PBE+D3(BJ) gives monoclinic SbB7N8 [#8] a formation energy of -0.91 eV/atom.

rev-vdW-DF2 predicts that TiCrP [P-62m] has an electronic density of states near the Fermi level (within about 0.2 eV) of 0.553 states/eV per atom.

DFT-LDA predicts that Li7Mg [P-6m2] has an electronic density of states near the Fermi level (within about 0.2 eV) of 0.486 states/eV per atom.

DFT-LDA predicts that FeB-type MnB [Pnma] (at 4.5 GPa) has an electronic density of states near the Fermi level (within about 0.2 eV) of 0.811 states/eV per atom, a spin polarization P close to the Fermi level of 28.66 % and a largest single-site spin moment (m_max) of 1.532 Bohr magnetons.

GGA-PBE gives tetragonal lithium manganese iron oxide Li2MnFeO4 [#119] (-2% strain applied along the [110] axis) (remark: doubtful) an electronic density of states near the Fermi level (within about 0.2 eV) of 0.490 states/eV per atom, a spin polarization P close to the Fermi level of -46.39 %, a largest single-site spin moment (m_max) of 3.695 Bohr magnetons and an E_strained − E_unstrained of 2.913 meV atom⁻¹.

GGA-PBE gives a sheet of GeCrTe3 (+1.2% biaxial strain in its plane) an electron affinity χ of 4.60 eV.

GGA-PBE predicts that monoclinic Ir2Co5Ni intermetallic [#12] has a total magnetic moment per atom of 1.15 μ_B/atom.

PET-MAD-S 1.6 (machine-learned potential) gives rhombohedral Nb2CN [#166] a cell volume per atom of 11.2 A^3/atom.

MACE-MPA-0 (machine-learned potential) predicts that orthorhombic VNb2CN2 [#71] (remark: without LO-TO splitting) has a highest Γ-point phonon frequency of 648 cm⁻¹.

GGA-PBE predicts that hexagonal close-packed Ta has an electronic density of states near the Fermi level (within about 0.2 eV) of 1.302 states/eV per atom, a mean carrier speed at the Fermi energy of 4.617 10⁵ m/s and a structural energy difference relative to the P42/mnm form of 278.0 meV atom⁻¹.

GGA-PBEsol gives cubic hafnium telluride HfTe2 [#227] (remark: without LO-TO splitting) a highest Γ-point phonon frequency of 170 cm⁻¹.

GGA-PBE predicts that SrAl2TiO6 [I-42m] has a formation energy of -2.78 eV/atom.

GLLB-SC predicts that a two-dimensional crystal of magnesium tin sulfide MgSnS2 has a hole effective mass (harmonic mean over directions) of 1.698 m0.

r²SCAN predicts that orthorhombic titanium tin selenide TiSnSe4 [#74] has a calculated Eg of 0.00 eV.

TPSS gives zinc-blende CdS [F-43m] (+1.5% biaxial strain in the (111) plane) a cell volume per atom of 26.6 A^3/atom. Experiment gives unstrained CdS (F-43m) a volume of 24.81 Å³/atom (diffraction).

PET-MAD-S 1.6 (machine-learned potential) gives TiNbN2 [P4/mmm] (-1.5% biaxial strain in the (001) plane) a cell volume per atom of 9.9 A^3/atom.

GGA-PBEsol gives tetragonal iron antimonide Fe2Sb [#129] (same cell size and shape as Fe2As) a total magnetic moment per atom of 1.05 μ_B/atom.

GGA-PBE gives tetragonal Ag2FBr [#129] (remark: doubtful) a ρ_calc of 6.170 g/cm^3, an average distance from each atom to its closest neighbor of 2.355 Å, a lattice parameter along the a axis of 3.984 Å and a c-axis lattice parameter of 10.67 Å.

r²SCAN predicts that tetragonal titanium mercury carbide Ti2HgC2 [#99] (+1.5% [110] uniaxial strain, lateral dimensions fixed) has an electronic density of states near the Fermi level (within about 0.2 eV) of 0.278 states/eV per atom.

HSE gives monoclinic Lu2PCl2Br [#10] (same cell size and shape as Sc2PCl2Br) a calculated lowest direct bandgap of 2.158 eV.

r²SCAN gives orthorhombic Sb2TiAlO6 [#25] (same cell size and shape as Sb2TiFeO6) an electronic density of states near the Fermi level (within about 0.2 eV) of 0.135 states/eV per atom, a spin polarization P close to the Fermi level of 76.01 % and a largest single-site spin moment (m_max) of 0.687 Bohr magnetons.

HSE06+D3(BJ) predicts that trigonal InAl2As2P [#156] has a calculated Eg of 2.15 eV.

GGA-PBEsol predicts that TiTaNb2Ru4 [Amm2] (at 4 GPa) has an electronic density of states near the Fermi level (within about 0.2 eV) of 0.915 states/eV per atom.

PBE+D3(BJ) gives alpha-SnO [P4/nmm] (-3.6% biaxial strain in the (001) plane) a lattice parameter along the a axis of 3.699 Å, a c-axis lattice parameter of 4.837 Å, a ρ_calc of 6.758 g/cm^3, an average distance from each atom to its closest neighbor of 2.210 Å, a minimum distance from O to its nearest neighbors of 2.210 Å and a distance from O to its farthest first-shell neighbor of 2.210 Å. As measured, unstrained SnO (B10 or B11 type, P4/nmm) has a = 3.8, c = 4.82 Å. As measured, unstrained SnO (tetragonal, PbO (red) type, P4/nmm) has a density of 6.25 g/cm³.